Relaxed structures from a DFT study of interstitial Ni in SnO2 (P42/mnm)

They can include metastable forms, forms that only their symmetry keeps from distorting, and reference structures, such as a clean host or a free molecule. Many lattices were held, and may come from another functional.

A supercell with the defect (1 Ni, 48 O and 24 Sn atoms, charge +2, net moment 2 μB), relaxed in r2SCAN:
73
Lattice="9.5296 0 0 0 9.5296 0 0 0 9.6208" pbc="T T T"
O 6.251 1.438 0.005
O 8.044 8.091 0.005
O 3.197 3.427 0.139
O 1.569 6.102 0.139
O 3.857 0.859 1.603
O 8.638 0.96 1.603
Sn 2.32 2.128 1.603
Sn 7.155 2.368 1.604
O 0.786 3.708 1.604
O 5.688 3.818 1.604
Ni 2.382 4.765 1.603
O 8.606 5.711 1.603
O 3.978 5.821 1.603
Sn 7.139 7.161 1.604
Sn 2.445 7.402 1.604
O 5.656 8.569 1.604
O 0.907 8.671 1.604
O 3.196 3.427 3.068
O 1.568 6.103 3.068
Sn 4.815 0.001 3.232
O 6.251 1.438 3.202
O 8.013 3.323 3.223
Sn 4.867 4.757 3.232
Sn 9.428 4.773 3.232
O 6.282 6.206 3.223
O 8.044 8.091 3.202
Sn 9.48 9.528 3.232
O 1.462 1.404 3.262
O 3.303 8.125 3.262
O 8.627 0.929 4.835
O 3.867 1.004 4.784
Sn 2.376 2.421 4.811
Sn 7.147 2.354 4.829
O 0.9 3.846 4.785
O 5.657 3.784 4.826
O 3.865 5.684 4.785
O 8.637 5.746 4.826
Sn 2.389 7.108 4.811
Sn 7.147 7.175 4.829
O 0.898 8.526 4.785
O 5.667 8.6 4.835
Sn 4.72 0.027 6.414
O 1.487 1.446 6.414
O 6.224 1.433 6.414
O 8.055 3.325 6.414
O 3.268 3.361 6.414
Sn 4.767 4.772 6.414
Sn 9.527 4.757 6.414
O 1.497 6.168 6.414
O 6.239 6.204 6.414
O 3.278 8.083 6.414
O 8.071 8.096 6.414
Sn 0.045 9.502 6.414
O 8.627 0.929 7.993
O 3.867 1.004 8.043
Sn 2.376 2.421 8.017
Sn 7.147 2.354 7.999
O 0.9 3.845 8.043
O 5.657 3.783 8.002
O 3.865 5.684 8.043
O 8.637 5.746 8.002
Sn 2.389 7.108 8.017
Sn 7.147 7.175 7.999
O 0.898 8.526 8.044
O 5.667 8.6 7.993
Sn 4.815 0.001 9.596
O 1.462 1.404 9.566
O 8.013 3.323 9.605
Sn 4.867 4.756 9.596
Sn 9.428 4.773 9.596
O 6.281 6.206 9.605
O 3.303 8.125 9.566
Sn 9.48 9.528 9.596

A supercell with the defect (1 Ni, 128 O and 64 Sn atoms, charge +2, net moment 2 μB), relaxed in r2SCAN:
193
Lattice="-9.5296 -9.5296 0 9.5296 -9.5296 0 0 -9.5296 12.8278" pbc="T T T"
O -1.466 -10.984 0.003
O 8.057 -10.978 0.006
O -3.299 -8.076 0.003
O 6.236 -8.082 0.006
O 3.308 -6.233 0.008
Sn 0.004 -4.762 0.001
Sn 4.76 -4.768 0.001
O 1.456 -3.298 0.008
O 3.2 -15.626 0.14
O 1.564 -12.963 0.14
O -0.895 -18.107 1.604
Sn 2.323 -16.934 1.603
Sn -2.39 -16.68 1.604
O 0.791 -15.352 1.604
O -3.842 -15.224 1.604
Ni 2.382 -14.295 1.604
O -5.679 -13.358 1.604
O -0.929 -13.363 1.604
O 3.973 -13.238 1.604
Sn -7.14 -11.906 1.604
Sn -2.399 -11.907 1.604
Sn 7.154 -11.909 1.604
Sn 2.441 -11.656 1.604
O -3.841 -10.46 1.604
O 5.659 -10.483 1.604
O -8.578 -10.409 1.604
O 0.881 -10.431 1.604
O 3.813 -8.651 1.604
O -5.647 -8.629 1.604
O -0.925 -8.6 1.604
Sn -2.367 -7.154 1.604
Sn 2.374 -7.155 1.604
O -3.836 -5.697 1.604
O 0.913 -5.702 1.604
O -0.924 -3.836 1.604
O 3.2 -15.627 3.067
O 1.564 -12.963 3.067
Sn -0.026 -19.08 3.221
O -3.293 -17.611 3.202
O -1.499 -15.752 3.22
Sn -4.769 -14.298 3.206
Sn -0.103 -14.293 3.236
Sn 4.867 -14.297 3.236
O -8.073 -12.828 3.199
O -3.293 -12.848 3.213
O 6.263 -12.838 3.22
O -6.224 -10.97 3.211
O -1.466 -10.984 3.204
O 8.057 -10.979 3.202
Sn -4.74 -9.548 3.222
Sn -0.026 -9.512 3.222
Sn 4.79 -9.509 3.221
O -3.299 -8.076 3.204
O 1.459 -8.09 3.211
O -1.472 -6.212 3.213
O 3.308 -6.233 3.199
Sn 0.004 -4.762 3.206
O 1.458 -17.636 3.262
O 3.306 -10.953 3.262
O 0.907 -19.997 4.815
O -0.93 -18.131 4.813
O 3.859 -18.07 4.782
Sn -2.403 -16.691 4.829
Sn 2.381 -16.636 4.818
O 5.669 -15.261 4.826
O -3.851 -15.232 4.809
O 0.913 -15.199 4.79
O -5.688 -13.365 4.805
O 3.851 -13.391 4.79
O 8.615 -13.358 4.809
O -0.905 -13.329 4.826
Sn 2.382 -11.954 4.818
Sn -7.151 -11.913 4.809
Sn -2.394 -11.899 4.818
Sn 7.167 -11.899 4.828
O 0.905 -10.52 4.782
O 5.694 -10.459 4.813
O -3.847 -10.448 4.826
O -0.918 -8.613 4.826
O 3.857 -8.593 4.815
Sn -2.371 -7.161 4.818
Sn 2.385 -7.147 4.809
O 0.922 -5.695 4.805
O -1.459 -20.505 6.428
O 3.298 -20.495 6.402
Sn 0.004 -19.051 6.419
Sn 4.75 -19.038 6.416
O -3.307 -17.614 6.428
O 1.461 -17.59 6.403
O -6.233 -15.747 6.415
O -1.461 -15.748 6.409
O 3.294 -15.727 6.414
O 8.067 -15.744 6.409
Sn -4.768 -14.298 6.408
Sn -0.005 -14.299 6.433
Sn 4.769 -14.291 6.433
O 1.47 -12.863 6.414
O -8.062 -12.843 6.415
O -3.303 -12.846 6.409
O 6.225 -12.841 6.409
O -1.461 -10.984 6.415
O 3.303 -11 6.403
Sn 0.014 -9.551 6.416
Sn 4.76 -9.539 6.419
O -3.304 -8.077 6.415
O 1.466 -8.095 6.402
Sn 0.003 -4.762 6.408
O -0.923 -22.893 8.012
Sn -2.39 -21.441 8.022
Sn 2.391 -21.439 8.01
O -3.857 -19.992 8.024
O 0.933 -19.99 8.016
O -5.698 -18.129 8.016
O -0.909 -18.128 8.024
O 3.831 -18.129 8.019
Sn -7.156 -16.681 8.01
Sn -2.375 -16.679 8.022
Sn 2.373 -16.681 8.025
Sn 7.154 -16.679 8.013
O -8.613 -15.23 8.011
O -3.842 -15.226 8.012
O 0.916 -15.23 8.024
O 5.687 -15.226 8.023
O -5.681 -13.36 8.011
O -0.923 -13.364 8.023
O 3.848 -13.36 8.024
Sn -2.39 -11.911 8.013
Sn 2.391 -11.909 8.025
O -3.857 -10.462 8.011
O 0.933 -10.461 8.019
O -0.908 -8.598 8.011
Sn -0.005 -23.829 9.602
O -3.303 -22.376 9.626
O 1.47 -22.392 9.621
O -1.461 -20.513 9.62
O 3.303 -20.53 9.632
Sn 0.014 -19.081 9.619
Sn 4.76 -19.068 9.616
Sn -4.779 -19.038 9.619
O -8.068 -17.59 9.632
O -3.304 -17.606 9.62
O 1.466 -17.624 9.633
O 6.223 -17.614 9.607
O -6.235 -15.727 9.621
O -1.463 -15.744 9.626
O 3.296 -15.747 9.62
O 8.069 -15.748 9.626
Sn -4.76 -14.291 9.602
Sn 0.003 -14.292 9.627
Sn 4.761 -14.298 9.627
O -3.305 -12.842 9.626
O 1.468 -12.843 9.62
O -1.459 -10.976 9.607
O 3.298 -10.965 9.633
Sn 0.005 -9.522 9.616
O 0.913 -24.728 11.245
O -0.905 -22.859 11.209
O 3.851 -22.921 11.245
Sn 2.383 -21.484 11.217
Sn -2.394 -21.429 11.217
O -3.847 -19.977 11.209
O 5.694 -19.989 11.222
O -0.919 -18.142 11.209
O 3.857 -18.122 11.22
O 8.599 -18.131 11.222
Sn -2.371 -16.69 11.217
Sn 2.385 -16.677 11.226
Sn 7.127 -16.691 11.207
Sn -7.148 -16.636 11.217
O -3.861 -15.261 11.209
O 0.922 -15.224 11.23
O 5.679 -15.232 11.226
O -0.915 -13.358 11.226
O 3.842 -13.365 11.23
Sn -2.363 -11.899 11.206
Sn 2.379 -11.913 11.226
O 0.907 -10.468 11.22
O 0.905 -20.049 11.253
O -5.67 -18.07 11.253
O -1.499 -25.282 12.815
Sn -0.103 -23.822 12.799
O -3.293 -22.378 12.822
O -6.224 -20.5 12.824
O 3.306 -20.483 12.773
Sn -4.74 -19.078 12.813
Sn -0.026 -19.042 12.813
Sn 4.79 -19.039 12.815
O -8.071 -17.636 12.773
O 1.459 -17.62 12.824
O -1.472 -15.742 12.822
Sn -4.662 -14.297 12.799
O -3.266 -12.838 12.815
Sn -0.025 -9.551 12.814

A supercell with the defect (1 Ni, 48 O and 24 Sn atoms, charge +2, net moment 2 μB), relaxed in HSE06:
73
Lattice="9.5124 0 0 0 9.5124 0 0 0 9.5805" pbc="T T T"
O 6.235 1.438 0.004
O 8.031 8.071 0.005
O 3.19 3.414 0.14
O 1.564 6.094 0.14
O 3.848 0.851 1.597
O 8.616 0.95 1.597
Sn 2.318 2.118 1.597
Sn 7.14 2.362 1.597
O 0.784 3.703 1.597
O 5.678 3.814 1.597
Ni 2.377 4.755 1.597
O 8.589 5.695 1.597
O 3.97 5.807 1.597
Sn 7.126 7.147 1.597
Sn 2.436 7.392 1.597
O 5.651 8.559 1.597
O 0.907 8.659 1.597
O 3.19 3.415 3.054
O 1.564 6.095 3.054
Sn 4.807 0 3.219
O 1.457 1.404 3.246
O 6.235 1.439 3.19
O 7.999 3.311 3.21
Sn 4.858 4.749 3.218
Sn 9.408 4.761 3.218
O 6.268 6.198 3.21
O 3.297 8.106 3.246
O 8.031 8.071 3.19
Sn 9.46 9.51 3.22
O 8.608 0.923 4.814
O 3.856 0.996 4.765
Sn 7.133 2.349 4.81
Sn 2.37 2.415 4.791
O 0.9 3.84 4.765
O 5.649 3.782 4.805
O 3.855 5.669 4.765
O 8.618 5.728 4.805
Sn 2.384 7.094 4.791
Sn 7.134 7.161 4.81
O 0.899 8.514 4.765
O 5.659 8.587 4.814
Sn 4.71 0.025 6.387
O 1.481 1.446 6.387
O 6.209 1.434 6.387
O 3.263 3.348 6.388
O 8.042 3.314 6.387
Sn 9.51 4.746 6.387
Sn 4.757 4.763 6.387
O 1.491 6.161 6.387
O 6.224 6.195 6.387
O 3.274 8.063 6.388
O 8.057 8.076 6.387
Sn 0.044 9.484 6.387
O 8.608 0.923 7.96
O 3.856 0.996 8.01
Sn 7.133 2.349 7.965
Sn 2.37 2.415 7.984
O 0.9 3.84 8.01
O 5.649 3.782 7.97
O 3.855 5.669 8.01
O 8.618 5.728 7.97
Sn 2.384 7.094 7.984
Sn 7.134 7.16 7.965
O 0.899 8.513 8.01
O 5.659 8.587 7.96
O 1.457 1.404 9.528
O 3.297 8.106 9.528
Sn 4.807 0 9.555
O 7.999 3.311 9.565
Sn 4.858 4.749 9.557
Sn 9.408 4.76 9.557
O 6.268 6.198 9.565
Sn 9.46 9.51 9.555

A supercell with the defect (1 Ni, 48 O and 24 Sn atoms, charge +2, net moment 2 μB), relaxed in PBEsol:
73
Lattice="9.5435 0 0 0 9.5435 0 0 0 9.6478" pbc="T T T"
O 6.267 1.434 0.004
O 8.047 8.106 0.004
O 3.193 3.44 0.139
O 1.579 6.098 0.139
O 3.869 0.862 1.608
O 8.658 0.963 1.608
Sn 2.327 2.136 1.608
Sn 7.165 2.368 1.608
O 0.787 3.718 1.608
O 5.691 3.817 1.609
Ni 2.385 4.77 1.608
O 8.623 5.724 1.608
O 3.983 5.822 1.608
Sn 7.148 7.172 1.608
Sn 2.443 7.404 1.609
O 5.656 8.577 1.609
O 0.901 8.678 1.608
O 3.191 3.442 3.077
O 1.577 6.101 3.077
O 6.267 1.434 3.213
O 8.02 3.327 3.231
Sn 4.873 4.76 3.241
Sn 9.44 4.781 3.24
O 6.294 6.213 3.231
O 8.047 8.106 3.213
Sn 4.82 9.542 3.241
Sn 9.493 9.542 3.241
O 1.469 1.407 3.269
O 3.301 8.133 3.269
O 3.875 1.007 4.796
Sn 2.376 2.427 4.825
Sn 7.159 2.355 4.843
O 5.659 3.782 4.84
O 0.894 3.851 4.8
O 3.876 5.691 4.8
O 8.654 5.758 4.84
Sn 2.393 7.114 4.826
Sn 7.155 7.186 4.843
O 0.894 8.533 4.797
O 8.648 0.931 4.85
O 5.665 8.609 4.85
Sn 4.721 0.029 6.432
O 1.495 1.445 6.432
O 6.238 1.43 6.432
O 8.059 3.331 6.432
O 3.267 3.367 6.432
Sn 4.776 4.777 6.432
Sn 9.538 4.763 6.432
O 1.503 6.173 6.432
O 6.254 6.209 6.432
O 3.275 8.095 6.433
O 8.075 8.11 6.432
Sn 0.049 9.511 6.432
O 8.648 0.931 8.014
Sn 2.377 2.426 8.039
Sn 7.158 2.354 8.022
O 5.659 3.782 8.025
O 8.654 5.758 8.025
Sn 2.394 7.114 8.039
Sn 7.155 7.186 8.022
O 5.665 8.609 8.014
O 3.876 1.007 8.068
O 0.894 3.849 8.064
O 3.876 5.69 8.065
O 0.895 8.533 8.068
O 1.469 1.407 9.595
O 8.019 3.327 9.633
Sn 4.874 4.759 9.624
Sn 9.44 4.78 9.624
O 6.293 6.214 9.634
O 3.301 8.133 9.596
Sn 4.82 9.542 9.623
Sn 9.493 9.542 9.623
